{"formula": "S2 Sc2 Se2 Sn1", "sg": "#8", "xc": "PET-OMat-S (machine-learned potential)", "atomic volume [Å^3/atom]": 25.3}
{"formula": "L12-ordered Fe3Pt", "case": "+2.4% biaxial strain in the (110) plane", "xc": "HSE06", "atomic volume [Å^3/atom]": 13.6, "lab value": "unstrained Fe3Pt (Pm-3m): volume = 14.49 Å³/atom (diffraction)"}